First-principles data

Crystal  Space group  Case  Theory  Remark  Result  lab value
MgCd2ZnTe4  R3m  -  hybrid DFT (HSE06)  -  volume per atom 33.3 Å3/atom  -
AuGa  I41/amd  -  DFT (r2SCAN)  -  ΔEf -0.01 eV atom⁻¹  -
Pb2Ag2SeTeF2  P4mm, #99  -  DFT-PBEsol  doubtful  εs 68.4  -
NaYSeTe  I212121, #24  -  DFT (r2SCAN)  -  volume per atom 33.8 Å3/atom  -
Sn4S7O  P1, #1  -  MACE-MPA-0 (machine-learned potential)  -  ΔEf -0.42 eV atom⁻¹  -
Zr2InAl  P4/mmm  -  MS-B86bl  -  DOS near EF (about ±0.4 eV) 0.651 states/eV per atom  -
Zn2CdHgS3Se  Pm  -1.2% biaxial strain in the (001) plane  PET-OMAD-S (machine-learned potential)  -  lowest q = 0 optical phonon frequency ν_opt (minus sign if imaginary) 24.77 cm⁻¹  -
intermetallic PdAlSn  F-43m, #216  -  DFT-PBEsol  -  bulk modulus B 106 GPa  -
YSc3Al4Ge4 (yttrium scandium aluminum germanide)  Cm, #8  -  DFT (LDA)  doubtful: it includes the strain energy of another functional's geometry  ΔEf -0.67 eV atom⁻¹  -
intermetallic EuPdZnAl2  Fmm2, #42  -  hybrid DFT (HSE06)  -  net spin moment 1.44 μB per atom  -
CsAg2RhCl6 (cesium silver rhodium chloride)  R-3, #148  -  DFT (r2SCAN)  -  calculated minimum vertical band gap 1.890 eV  -
intermetallic Zr4RuCu  Cmmm, #65  -  MACE-MPA-0 (machine-learned potential)  -  ΔEf -0.27 eV atom⁻¹  -
intermetallic Pd2CuSn2  P-3m1, #164  -  WC  without LO-TO splitting  highest phonon wavenumber at q = 0 (without LO–TO splitting) 188 cm⁻¹  -
ZnGaAlSeS2Te  P1, #1  -  HISS  without LO-TO splitting  highest phonon wavenumber at q = 0 (without LO–TO splitting) 445 cm⁻¹  -
copper disulfide (CuS2)  Pnnm, #58  -  PET-MAD-S 1.6 (machine-learned potential)  -  volume per atom 16.3 Å3/atom  CuS2 (P21): volume 15.50 Å³/atom (293 K, diffraction)
GaTaO4  Cmmm  -  hybrid DFT (HSE06)  -  calculated minimum vertical band gap 3.564 eV  -
intermetallic CuYIn  P63/mmc, #194  -  PET-OMAD-S (machine-learned potential)  -  ΔEf -0.40 eV atom⁻¹  -
3R-tungsten disulfide  R3m, #160  strained +2.25% in shear between [11-20] and [0001]  r2SCAN+D3(BJ)  -  lowest q = 0 optical phonon frequency ν_opt (minus sign if imaginary) 299.2 cm⁻¹  -
BaSrHfNbO6  F-43m, #216  -  DFT-PBEsol  -  ΔEf -3.14 eV atom⁻¹  -
BaYF5 (barium yttrium fluoride)  P4/mmm, #123  -  GW (G0W0@PBE)  -  calculated minimum vertical band gap 9.763 eV  -
Au2CuSbS4  I-42m, #121  -  DFT-PBEsol  without LO-TO splitting  highest phonon wavenumber at q = 0 (without LO–TO splitting) 298 cm⁻¹  -
InGa3P2Bi2  Pm, #6  -  vdW-DF3-opt2  doubtful: it includes the strain energy of another functional's geometry  ΔEf -0.04 eV atom⁻¹  -
VMo2B2 (vanadium molybdenum boride)  P4/mbm, #127  -  DFT-PBEsol  -  C33 566.4 GPa; C44 222.0 GPa; isotropic Poisson ratio (VRH) 0.230; longitudinal sound velocity vl (polycrystalline) 8.410 km/s; polycrystalline shear wave velocity 4.982 km/s; Debye temperature from elastic wave velocities 747.2 K  -
intermetallic Mg4RhCu3  P4/mmm, #123  -  DFT (LDA)  -  volume per atom 14.4 Å3/atom  -
intermetallic TaIr5  C2/m, #12  using the TaPt5 cell parameters  DFT-PBEsol  -  calculated VBM–CBM gap 0.00 eV  -
Cs3InCl6 (cesium indium chloride)  R-3, #148  -  hybrid DFT (HSE06)  -  calculated VBM–CBM gap 5.19 eV  -
Ba3CaFeRuO9  P3m1, #156  -  AM05  doubtful: it includes the strain energy of another functional's geometry  ΔEf -2.29 eV atom⁻¹  -
intermetallic Ni2Sn  P4/nmm, #129  -  DFT-PBEsol  -  bulk resistivity at room temperature 8.6 micro-ohm cm  -
BaCdSe2  P63/mmc  -  HSE12+SOC  -  bulk modulus B 51 GPa  -
Sr2Mn2OSe2F2  I4/mmm, #139  -  DFT (r2SCAN)  -  largest single-site spin moment (m_max) 4.133 μB  -
BaV2PdO8 (barium vanadium palladium oxide)  P-3, #147  -  hybrid DFT (HSE06)  -  calculated VBM–CBM gap 3.34 eV  -
intermetallic Co2NiGa3  P4/mmm, #123  -  r2SCAN+rVV10  -  volume per atom 11.6 Å3/atom  -